Simulation summary

ReSTe in F-43m by LAK → volume 22.6 Å³/atom; vs experimental value: volume 21.19 Å³/atom (diffraction)
BaSrPtZn in R3m by vdW-DF-cx → volume 33.8 Å³/atom
Cu2TeCl6 in R-3 by PET-MAD-S 1.6+D3(BJ) (machine-learned potential) → volume 23.7 Å³/atom
Mn3Sn in Fm-3m by PBEsol (remark: not the ground state) → volume 13.7 Å³/atom; vs experimental value: Mn3Sn (P63/mmc): volume 15.77 Å³/atom (diffraction)
B2 rhodium aluminide in Pm-3m, ε_biax = -2% in the (110) plane by r2SCAN → volume 12.9 Å³/atom
diamond-cubic germanium, 1 GPa by vdW-DF-cx → volume 22.6 Å³/atom; vs experimental value: Ge (Fd-3m) at ambient pressure: volume 22.64 Å³/atom (298 K, diffraction)
Ca10CuAg in I4/mmm, ε_biax = +1.2% in the (110) plane by LDA → volume 33.9 Å³/atom
Au3B2 in R-3c by PBEsol → volume 13.3 Å³/atom